Calculated properties

Formula	Space group	System	measured	Theory	Remark	Result
CdZn5S3Se3	Cm	-	-	Stillinger-Weber (force field)	-	bulk modulus B 80 GPa
sidorenkite (Na3MnCPO7)	-	-1% strain applied along the [001] axis	-	PBE+U	-	highest spin magnetic moment among all atomic sites 4.636 μB
AlBNAs	R3m	-	-	PET-OMat-S (machine-learned potential)	without LO-TO splitting	ω_max(Γ) 833 cm⁻¹
HfZr2Ta3N6	Pmm2	+0.5% biaxial strain in the (010) plane	-	PET-MAD-S 1.6 (machine-learned potential)	-	energy relative to the unstrained structure 1.008 meV atom⁻¹; half-trace of the in-plane stress tensor (compression negative) 2.755 GPa
rock salt strontium monotelluride	-	-	smallest direct gap 3.6 eV (optical spectroscopy)	GW (G₀W₀@PBE)	-	calculated minimum direct energy gap 3.550 eV
NaCl-type sodium hydride	-	-	-	MACE-MPA-0 (machine-learned potential)	-	Hill-averaged shear modulus G_H 16.47 GPa; Hill-averaged Young's modulus 39.93 GPa; elastic tensor component C11 41.21 GPa; elastic tensor component C12 14.04 GPa; elastic tensor component C44 18.74 GPa; polycrystalline Poisson's ratio ν (Hill average) 0.212
RbCdBr3 (rubidium cadmium tribromide)	Pm-3m	-	RbCdBr3 (Pnma): formation enthalpy -727 kJ/mol (by solution calorimetry)	DFT-LDA	-	heat of formation -1.5 eV per atom
Nb4AsP3	Pmm2	-	-	GGA-PBEsol	-	volume per atom 16 Å³/atom
fluorite cadmium difluoride	-	under 1.5 GPa pressure	CdF2 (Fm-3m) at ambient pressure: smallest direct gap 8.7 eV	HSE06@PBE	-	calculated minimum direct energy gap 5.646 eV
MnCoNi2	Pmm2	under biaxial strain of -3% in the (001) plane	-	GGA-PBEsol	-	calculated band gap E_g 0.0 eV
TiAs2S6	Fdd2	at the lattice parameters of TiP2S6	-	DFT-LDA	doubtful: it relaxed to a cell whose proportions differ from the given one's by over 8%	calculated minimum direct energy gap 1.030 eV
V6O13 (hexavanadium tridecaoxide)	C2/m	under biaxial strain of -0.5% in the (001) plane	V6O13 (C2/m): a = 11.922, b = 3.68, c = 10.138 Å (on the paper's own axes); unstrained V6O13 (monoclinic, C2/m): density 3.9 g/cm³	GGA-PBE	-	a-axis lattice constant 11.88 Å; b lattice parameter 3.662 Å; lattice parameter c 10.30 Å; ρ_calc 3.875 g cm⁻³; ⟨d_NN⟩ 1.759 Å; minimum first-shell distance around O 1.643 Å
Rb2PbClF6	Fm-3m	-	-	GGA-PBEsol	without LO-TO splitting	ω_max(Γ) 451 cm⁻¹
Al4PAs3	Amm2	-	-	GGA-PBE	without LO-TO splitting	ω_max(Γ) 390 cm⁻¹
MnS	P63/mmc	at 3 GPa	-	r2SCAN+rVV10	-	net magnetization 0.0 Bohr magnetons per atom
AuCu2Sn	Pmmn	under +1.12% shear between [001] and [010]	-	GGA-PBEsol	-	electronic density of states near the Fermi level (within about 0.2 eV) 0.258 states/eV per atom; energy relative to the unstrained structure 0.102 meV atom⁻¹; τ 0.221 GPa
SnAs2Se4	I-4m2	-	-	PET-OMat-S (machine-learned potential)	without LO-TO splitting	ω_max(Γ) 152 cm⁻¹
Cd5HgSe3Te3	Cm	-	-	GGA-PBEsol	-	minimum first-shell distance around Te 2.774 Å; longest Te bond length in the first coordination shell 2.816 Å
Sb2TaNbS8	-	sheet, -1% biaxial strain in its plane	-	GGA-PBE	without LO-TO splitting	ω_max(Γ) 342 cm⁻¹
MgSn2ZnO4	P4/nmm	-	-	r2SCAN+rVV10	-	volume per atom 14 Å³/atom
In3Li5O4	C2/m	-	-	GGA-PBE	-	ρ_calc 4.023 g cm⁻³; ⟨d_NN⟩ 1.985 Å; a-axis lattice constant 10.32 Å; b lattice parameter 6.451 Å; lattice parameter c 6.194 Å; lattice parameter β (conventional cell) 117.5 degrees
RuPt2	P-3m1	-	-	GGA-PBE	-	electronic density of states near the Fermi level (within about 0.2 eV) 1.343 states/eV per atom; average electron speed at the Fermi level 4.020 10⁵ m/s
FePt2	P-3m1	-	-	rVV10	-	electronic density of states near the Fermi level (within about 0.2 eV) 0.828 states/eV per atom; average electron speed at the Fermi level 4.727 10⁵ m/s; spin polarization near E_F -37.24 %; highest spin magnetic moment among all atomic sites 2.997 μB
Cs2HgGeCl6	Amm2	+1.5% strain applied along the [001] axis	-	r²SCAN	-	energy relative to the unstrained structure 0.415 meV atom⁻¹; tension-positive uniaxial stress 0.290 GPa